HISS run on Ge1 P1 Sb2 Sc4 (#164) finished: density of states within about 0.2 eV of the Fermi level = 0.255 states/eV per atom
PET-OMAD-S (machine-learned potential) run on Li3 Nb2 S11 (#15) finished: bulk modulus = 12 GPa
HSE06 hybrid DFT run on Cd1 Ge2 Mn3 (#191) (remark: doubtful: it includes the strain energy of another functional's geometry) finished: energy of formation = 0.3 eV/atom
PET-MAD-S 1.6 (machine-learned potential) run on Te1 Zn1 (#181), under biaxial strain of -3.6% in the (11-20) plane, other dimensions fixed finished: energy relative to the unstrained cell = 29.64 meV/atom, mean in-plane stress, positive in tension = -5.485 GPa
GGA-PBEsol run on NaZn2AlSe4 (Aem2) finished: density = 4.233 g/cm³, mean distance to the nearest neighbour = 2.446 Å, lattice constant a = 8.172 Å, lattice constant b = 7.973 Å, lattice constant c = 11.96 Å
GGA-PBEsol run on L12 NiPt3 (remark: doubtful) finished: mean Fermi velocity = 2.945 10⁵ m/s
HSE06@PBE run on O6 Si2 Sn1 (#21), biaxially strained by -1.2% in the (001) plane finished: calculated band gap = 5.2 eV
GGA-PBEsol run on orthorhombic BeSiN2 (#33), -2.4% strain along [010], no Poisson relaxation finished: mean distance to the nearest neighbour = 1.732 Å, shortest distance from N to its first shell of neighbours = 1.730 Å, longest distance from N to its first shell of neighbours = 1.765 Å
PET-MAD-S 1.6 (machine-learned potential) run on A15 Ta3Au (Pm-3n) finished: volume = 18 Å³/atom; vs expt.: volume = 17.78 Å³/atom (diffraction)
r2SCAN meta-GGA run on Ga1 Nb1 Rh6 (#123) finished: energy of formation = -0.5 eV/atom
GGA-PBEsol run on Fe2 O4 Sr1 (#74) finished: shear modulus (Hill average) = 46.12 GPa, Young's modulus (Hill average) = 123.4 GPa, largest spin moment on one atom = 3.414 μB, Poisson's ratio (Hill average) = 0.338, longitudinal speed of sound in a polycrystal = 6.102 km/s, transverse speed of sound in a polycrystal = 3.020 km/s
r2SCAN meta-GGA run on C1 Ge6 Pb1 Si6 (#8), biaxially strained by -1% in the (001) plane finished: lattice constant a = 16.63 Å, lattice constant b = 3.805 Å, lattice constant c = 9.546 Å, density = 4.875 g/cm³, mean distance to the nearest neighbour = 2.276 Å, shortest distance from Si to its first shell of neighbours = 1.935 Å
GGA-PBEsol run on Au1 Cu1 Sn1 (#139), biaxially strained by +2% in the (001) plane (remark: doubtful) finished: energy relative to the unstrained cell = 4.119 meV/atom
PBEsol+DMFT run on Al5 Cu4 Mn1 (#123), biaxially strained by -2.25% in the (100) plane finished: calculated band gap = 0.0 eV
SG4 run on Ca1 F6 Li1 Lu1 (#143), under uniaxial strain of -0.8% in the [1-100] direction (remark: doubtful: the differences between the cells may be largely numerical noise or rounding) finished: mean electron mass = 0.55 m_e
mTASK run on Mo2 Pt1 Te8 V1 (#10) (remark: doubtful) finished: calculated band gap = 0.0 eV
PET-OMat-S (machine-learned potential) run on Bi1 Cd1 S1 Se1 (#160) (remark: without LO-TO splitting) finished: top optical phonon = 169 cm-1
GGA-PBEsol run on Cr1 Fe2 Ni5 (#139) (remark: doubtful) finished: bulk modulus = 212 GPa
HSE06 hybrid DFT run on magnetite (Fe3O4) (Fd-3m) finished: net moment = 0.6 μB/atom; vs expt.: saturation moment per atom = 0.586 μB (magnetite, 0 K)
SevenNet-0 (machine-learned potential) run on Zn2GeSiP4 (I-4) finished: shear modulus (Hill average) = 22.84 GPa, Young's modulus (Hill average) = 61.84 GPa, elastic constant C11 = 91.25 GPa, elastic constant C12 = 61.28 GPa, elastic constant C13 = 59.33 GPa, elastic constant C33 = 92.48 GPa
r2SCAN meta-GGA run on Al1 Li1 Pd1 Sc1 (#119) finished: energy of formation = -0.7 eV/atom
rVV10+SOC run on Er1 I1 Se1 (#59), biaxially strained by +1% in the (001) plane (remark: not the ground state) finished: calculated band gap = 0.0 eV
rVV10 run on thiourea (CH4N2S) phase VI, at a pressure of 4 GPa finished: hole mass (harmonic mean over directions) = 1.601 m_e
PBEsol+DMFT run on Al2 Ru5 (#166) finished: largest lasting moment of a d shell in the paramagnet = 0.915 μB, largest instantaneous moment of a d shell = 1.771 μB